Computed values

With vdW-DF2, we obtain for trigonal Ge2Au2Te5 (P-3m1) (P-3m1 ordered phase, 0% dissimilar pairs) (remark: doubtful: it includes the strain energy of another functional's geometry) a ΔE_f of 0.07 eV/atom.
Calculations on monoclinic LiCo2O4 (P2/m) (uniaxial [010] strain of -0.75%) with DFT-PBE yield a spin polarization around the Fermi energy of -89.83 %, a largest atomic spin magnetic moment of 0.444 μ_B and a longitudinal stress in uniaxial tension (+) or compression (−) of -2.136 GPa.
Calculations on rhombohedral Zr6CN3 (R3) (uniaxial [0001] strain of +2.25%) with PET-MAD-S 1.6 (machine-learned potential) yield an atomic volume of 14.9 Å³/atom.
Calculations on trigonal CuGaS2 (P3m1) with DFT-PBE yield a density of states within about 0.2 eV of the Fermi energy of 0.148 states/eV per atom and a Fermi-surface average of v_F of 2.415 10⁵ m/s.
Calculations on Ta5Ge3 (I4/mcm) (+1% uniaxial strain along [110]) with PET-OMat-S (machine-learned potential) yield a strain energy of 1.491 meV atom⁻¹ and a longitudinal stress in uniaxial tension (+) or compression (−) of 2.823 GPa.
Calculations on orthorhombic SrPbAsBr (Pmm2) with PBE+D3(BJ) (remark: doubtful) yield an electron effective mass m* of 0.74 m0.
As measured, W2C (hexagonal) has a formation enthalpy of -26.4 kJ/mol (298 K). Calculations on ε-W2C with DFT-PBEsol yield a ΔE_f of -0.07 eV/atom.
Calculations on ScInN2 (P3m1) (at 5 GPa) with PET-OMat-S (machine-learned potential) yield a G_VRH of 45.48 GPa, a Hill-averaged Young's modulus of 123.7 GPa, an elastic tensor component C11 of 228.7 GPa, an elastic tensor component C12 of 130.1 GPa, an elastic tensor component C13 of 117.8 GPa and an elastic tensor component C33 of 163.5 GPa.
In the lab, AgNbO3 (Pbcm) shows a band gap of 2.8 eV (polycrystal, UV-vis absorption). Calculations on cubic AgNbO3 (Pm-3m) with GW (G0W0 from LDA) yield a theoretical minimum direct band gap of 3.100 eV.
Calculations on Sn3GeSi2N8 (Pm) (-0.75% biaxial strain in the (100) plane) with DFT-PBEsol yield a strain energy of 1.417 meV atom⁻¹ and an average of the two in-plane principal stresses (tension taken as positive) of -2.131 GPa.
With DFT-PBE, we obtain for hexagonal NbGeC2 (P6_3mc) (at p = 6 GPa) an a-axis lattice constant of 3.264 Å, a lattice constant c of 11.27 Å, a ρ_calc of 6.055 g/cm³, a ⟨d_NN⟩ of 2.020 Å and an average Nb-site bond length (4 nearest neighbors) of 2.074 Å.
With DFT-PBEsol, we obtain for trigonal Cu2InScO4 (P312) an atomic volume of 13.4 Å³/atom.
With WC, we obtain for γ-Sn3N4 an atomic volume of 13.1 Å³/atom.
With PET-OMat-S (machine-learned potential), we obtain for tetragonal ordered Mn3Ge0.5Si0.5 (P4/mmm) (remark: not the ground state) an elastic tensor component C44 of 127.3 GPa.
Calculations on tetragonal BaSrRu2O6 (P4/mmm) with DFT-PBE yield a net magnetic moment μ of 0.38 μB per atom.
Calculations on orthorhombic Ag2HfMoF12 (Cmmm) (at p = 6 GPa) with rev-vdW-DF2 (remark: doubtful: the gap is so narrow that the bands may be crossed or inverted) yield a theoretical E_g of 0.02 eV.
Calculations on TaV4CN4 (P3m1) with DFT-PBE yield a ρ_calc of 8.107 g/cm³, a ⟨d_NN⟩ of 2.097 Å, an a-axis lattice constant of 2.817 Å, a lattice constant c of 13.50 Å and an average V-site bond length (6 nearest neighbors) of 2.095 Å.
With DFT-PBEsol, we obtain for trigonal In2AlN3 (P-3m1) (uniaxial [11-20] strain of -2.4%) an average transverse strain of 0.688 %.
Calculations on cubic ordered Cd0.75Zn0.25O (Pm-3m) with DFT-PBE (remark: doubtful) yield a density of states within about 0.2 eV of the Fermi energy of 0.047 states/eV per atom.
Calculations on rhombohedral V7MnO12 (R-3) with PBE+U yield a largest atomic spin magnetic moment of 4.670 μ_B.
Calculations on rhombohedral NiCuCd3P10 (R3m) with DFT-PBE yield a ΔE_f of -0.12 eV/atom.
With DFT-PBE, we obtain for Al6P2NAs3 (P31m) an aggregate shear-wave velocity V_S of 3.791 km/s and a Debye temperature from elastic wave velocities of 463.7 K.
With DFT (LDA), we obtain for orthorhombic LiInOTe (Pmm2) an atomic volume of 20.1 Å³/atom.
With DFT-PBE, we obtain for tetragonal NbWCr2N2 (P4/nmm) (+1.5% isotropic strain within the (100) plane) a lattice constant c of 14.89 Å, a ρ_calc of 10.10 g/cm³, a ⟨d_NN⟩ of 2.081 Å, a minimum distance from N to its nearest neighbors of 1.996 Å, a distance from nitrogen to the furthest atom in its first coordination sphere of 2.350 Å and a (100) out-of-plane strain of -1.095 %.